First-principles data

When wurtzite InAs [P63mc] is calculated with GFN1-xTB (tight binding), the V/N is 28.1 Å³ per atom. In experiments on InAs (F-43m), the volume is 27.79 Å³/atom (diffraction).

When Al1 Ba1 H1 Si1 [P3m1, trigonal] is calculated with optB88-vdW, the V/N is 21.3 Å³ per atom.